DFT results

According to r²SCAN+D3(BJ), trigonal Hf3S4Se2 (P31m) has a theoretical smallest direct gap of 1.861 eV.
At the HSE06 hybrid DFT level, the (010) orthorhombic GeSiO4 surface (Cmmm) (d_slab = 15.3 Å) shows a theoretical smallest direct gap of 4.440 eV.
According to HSE06 hybrid DFT, the (100) surface of AlNbO4 (I41md) (9.7 Å film) has a theoretical smallest direct gap of 3.445 eV.
According to DFT-LDA, PbSnSTe (Cm) has a theoretical smallest direct gap of 0.493 eV.
Measurements on MoTe2 (P63/mmc) find a smallest direct gap of 1.03 eV (room-temperature photoluminescence). According to HSE12, MoTe2 (P-6m2) has a theoretical smallest direct gap of 1.613 eV and a hole mass (harmonic mean over directions) of 0.732 m_e.
At the HISS level, a free-standing 2D crystal of orthorhombic AgHS (Aem2) (2-layer) shows a theoretical smallest direct gap of 3.346 eV and a hole mass (harmonic mean over directions) of 0.406 m_e.
According to DFT (PBEsol), the (100) tetragonal Cs2TiClBr5 surface (I4mm) (d_slab = 14.9 Å) has a theoretical smallest direct gap of 1.528 eV.
According to r2SCAN meta-GGA, the (001) cubic IrBiTe surface (P2_13) (d_slab = 6.5 Å) has a theoretical smallest direct gap of 0.437 eV.
At the HISS level, the (10-11) trigonal lithium hexafluorozirconate surface (d_slab = 9.5 Å) shows a theoretical smallest direct gap of 9.691 eV.
According to r²SCAN+D3(BJ), the (001) surface of YScO3 (Pnma) (5.4 Å film) has a theoretical smallest direct gap of 3.977 eV.
At the WC level, a (100) film of Rb2MgHF3 (about 10 Å thick ({100} on the underlying tetragonal axes)) (remark: doubtful: the pseudopotential, basis or grid may have caused an error) shows a theoretical smallest direct gap of 4.412 eV.
At the HSE06+D3 level, a free-standing 2D crystal of monoclinic HfSSe (C2/c) (2-layer) shows a theoretical smallest direct gap of 1.569 eV and a hole mass (harmonic mean over directions) of 0.233 m_e.
According to HSE06 hybrid DFT, the (100) monoclinic CdSnO2 surface (P2_1/m) (d_slab = 11.9 Å) has a theoretical smallest direct gap of 1.984 eV.
At the HSE06 hybrid DFT level, the (010) monoclinic magnesium sesquicarbide surface (C2/m) (d_slab = 9.3 Å) shows a theoretical smallest direct gap of 2.646 eV.
According to MS2, ilmenite-type SnTiO3 has a theoretical smallest direct gap of 1.536 eV.
According to HISS, the (100) triclinic Pb2Sn2S3Te surface (P-1) (d_slab = 20.7 Å) (remark: doubtful: the cells may differ in a second way, such as a distortion that only some of them made, so their differences needn't come from the stated change) has a theoretical smallest direct gap of 0.663 eV.
At the r2SCAN meta-GGA level, the (100) tetragonal AlB2N2P surface (I-4m2) (d_slab = 7.4 Å) shows a theoretical smallest direct gap of 1.062 eV.
At the HSE06 hybrid DFT level, the (010) orthorhombic Na2AgCl3 surface (Immm) (d_slab = 11.1 Å) shows a theoretical smallest direct gap of 4.311 eV.
According to AM05, the (11-20) hexagonal ScInS2 surface (P6_3/mmc) (d_slab = 9.2 Å) has a theoretical smallest direct gap of 1.118 eV.
At the sX-LDA level, ScGaN2 (R-3m) shows a theoretical smallest direct gap of 3.913 eV.
At the HISS level, the (100) surface of AgIn2SbTe2 (Cmc21) (13.7 Å film) shows a theoretical smallest direct gap of 1.071 eV.
Experiment gives bulk AlAs (F-43m) a smallest direct gap of 3.01 eV (300 K). At the PBEsol+SOC level, the (110) aluminum arsenide surface (d_slab = 10.0 Å) shows a theoretical smallest direct gap of 1.251 eV.
According to DFT-LDA, a (100)-oriented slab of CaAl2Te4 (film thickness ~12 Å, plane indexed on the ordered lattice) has a theoretical smallest direct gap of 1.615 eV.
When ZnO (hexagonal, P63mc) is measured, the band gap is 3.3 eV. At the HSE06 hybrid DFT level, rhombohedral zinc oxide (R3m) shows a theoretical smallest direct gap of 2.459 eV.